hybrid DFT (HSE06) run on orthorhombic lanthanum gold sulfide LaAuS2 (Pbcm, #57) finished: theoretical largest energy gap near the Fermi level = 2.082 eV, theoretical E_LUMO − E_HOMO = 2.082 eV
r2SCAN0 run on rhombohedral calcium lanthanum hafnium oxide CaLa2HfO6 (R3, #146), vanadium dopant on a Hf site, 1 in 4 finished: theoretical largest energy gap near the Fermi level = 4.201 eV, theoretical E_LUMO − E_HOMO = 4.201 eV, total spin moment ms of the cell = 1 Bohr magnetons, maximum spin magnetic moment on a single atom = 0.858 Bohr magnetons
HSE12 run on tetragonal zircon BiVO4 (I4_1/amd, #141) finished: theoretical largest energy gap near the Fermi level = 4.265 eV, theoretical E_LUMO − E_HOMO = 4.265 eV
hybrid DFT (HSE06) run on orthorhombic lead mercury zinc telluride PbHgZn2Te4 (Pmm2, #25), neutral Zn vacancy (V_Zn), 32-atom cell finished: theoretical largest energy gap near the Fermi level = 1.152 eV
PBE0 run on orthorhombic Sc2S2Se (Immm, #71), Y dopant on a Sc site (Y_Sc), 1 in 18 finished: theoretical largest energy gap near the Fermi level = 2.957 eV, theoretical E_LUMO − E_HOMO = 2.957 eV
hybrid DFT (HSE06) run on tetragonal sodium manganese tin selenide Na2MnSnSe4 (I-4, #82), Al dopant on a Mn site (Al_Mn), 1 in 4 (remark: doubtful: it relaxed to a cell whose proportions differ from the given one's by over 8%) finished: theoretical largest energy gap near the Fermi level = 2.066 eV, theoretical E_LUMO − E_HOMO = 0.000 eV, total spin moment ms of the cell = 4.25 Bohr magnetons, maximum spin magnetic moment on a single atom = 4.548 Bohr magnetons
hybrid DFT (HSE06) run on monoclinic cesium uranium oxide Cs2U2O7 (C2/m, #12) finished: theoretical largest energy gap near the Fermi level = 3.509 eV, theoretical E_LUMO − E_HOMO = 3.509 eV
hybrid DFT (HSE06) run on tetragonal silver indium aluminum selenide Ag3InAl2Se6 (I-4, #82), Zn dopant on an Al site (Zn_Al) (site 3 of 3), 1 in 4 finished: theoretical largest energy gap near the Fermi level = 1.595 eV, theoretical E_LUMO − E_HOMO = 0.000 eV
hybrid DFT (HSE06) run on KAgSe (P4/nmm) finished: theoretical largest energy gap near the Fermi level = 1.419 eV, theoretical E_LUMO − E_HOMO = 1.419 eV
hybrid DFT (HSE06) run on rhombohedral scandium zinc oxide Sc2Zn2O5 (R3m, #160), Pb dopant on a Sc site (Pb_Sc) (5-fold site), 1 in 8 (remark: doubtful) finished: theoretical largest energy gap near the Fermi level = 1.260 eV
hybrid DFT (HSE06) run on cadmium bromide CdBr2, Tl dopant on a Cd site (Tl_Cd) in a sheet, 1 in 12 finished: theoretical largest energy gap near the Fermi level = 2.228 eV, theoretical E_LUMO − E_HOMO = 0.847 eV, total spin moment ms of the cell = 1 Bohr magnetons, maximum spin magnetic moment on a single atom = 0.322 Bohr magnetons
vdW-DF2 run on tetragonal BaBr2F8 (I-4, #82) finished: theoretical largest energy gap near the Fermi level = 3.379 eV, theoretical E_LUMO − E_HOMO = 3.379 eV
DD-PBE0 run on CsKZnSn (Amm2), neutral Cs vacancy, 32-atom cell finished: theoretical largest energy gap near the Fermi level = 0.394 eV, total spin moment ms of the cell = 1 Bohr magnetons, maximum spin magnetic moment on a single atom = 0.074 Bohr magnetons
DFT (PBEsol) run on orthorhombic ZnSnPAs (I2_12_12_1, #24) finished: theoretical largest energy gap near the Fermi level = 0.308 eV, theoretical E_LUMO − E_HOMO = 0.308 eV
M06 run on tetragonal hafnium vanadium tungsten oxide HfV2WO10 (P4, #75), Si dopant on a vanadium site (Si_V), 1 in 4 (remark: doubtful: the moment doesn't fit the electron count, so bands are partly filled on this k-mesh) finished: theoretical largest energy gap near the Fermi level = 2.336 eV, theoretical E_LUMO − E_HOMO = 0.000 eV, total spin moment ms of the cell = 0.500 Bohr magnetons, maximum spin magnetic moment on a single atom = 0.260 Bohr magnetons
rev-vdW-DF2 run on TiO2-II (Pbcn), Ce substituting for Ti, 1 in 8 finished: theoretical largest energy gap near the Fermi level = 1.952 eV, theoretical E_LUMO − E_HOMO = 1.952 eV; vs expt.: TiO2 (Pbcn): band gap = 3.18 eV (powder, nanostructure, valence-loss EELS and UV-VIS diffuse reflectance)
DD-r2SCANH run on monoclinic yttrium zirconium oxide Y2ZrO5 (C2/c, #15), neutral Zr vacancy (V_Zr), 32-atom cell (remark: doubtful: a hybrid seldom loses a moment, so this one has probably kept a false state from its start) finished: theoretical largest energy gap near the Fermi level = 3.621 eV, theoretical E_LUMO − E_HOMO = 3.621 eV, total spin moment ms of the cell = 0.000 Bohr magnetons, maximum spin magnetic moment on a single atom = 0.000 Bohr magnetons
DFT (PBEsol) run on CaTiF5 (C2/c), Cl substituting for F (site 1 of 3), 1 in 20 finished: theoretical largest energy gap near the Fermi level = 4.256 eV, theoretical E_LUMO − E_HOMO = 0.171 eV
revTPSS run on trigonal Sn2S3Se (P3m1, #156), I dopant on a S site (I_S) (site 1 of 3), 1 in 12 finished: theoretical largest energy gap near the Fermi level = 0.658 eV, theoretical E_LUMO − E_HOMO = 0.000 eV
hybrid DFT (HSE06) run on monoclinic lithium copper oxide Li5CuO4 (C2/m, #12) (remark: doubtful) finished: theoretical largest energy gap near the Fermi level = 2.671 eV
DFT-LDA run on B2AsP (P-4m2), neutral B vacancy, 32-atom cell finished: theoretical largest energy gap near the Fermi level = 0.471 eV, theoretical E_LUMO − E_HOMO = 0.000 eV
hybrid DFT (HSE06) run on GaAl3N3P (Amm2), neutral P vacancy, 64-atom cell finished: theoretical largest energy gap near the Fermi level = 0.364 eV, theoretical E_LUMO − E_HOMO = 0.364 eV, total spin moment ms of the cell = 1 Bohr magnetons, maximum spin magnetic moment on a single atom = 0.041 Bohr magnetons
hybrid DFT (HSE06) run on Sr2AlNbO6 (I4/m), As substituting for O (site 1 of 2), 1 in 24 finished: theoretical largest energy gap near the Fermi level = 1.646 eV, theoretical E_LUMO − E_HOMO = 0.816 eV, total spin moment ms of the cell = 1 Bohr magnetons, maximum spin magnetic moment on a single atom = 0.366 Bohr magnetons
hybrid DFT (HSE06) run on triclinic NaNiAsO4 (P-1, #2), neutral O vacancy (V_O) (3-fold site), 42-atom cell finished: theoretical largest energy gap near the Fermi level = 3.461 eV, theoretical E_LUMO − E_HOMO = 3.461 eV, total spin moment ms of the cell = 12 Bohr magnetons, maximum spin magnetic moment on a single atom = 1.750 Bohr magnetons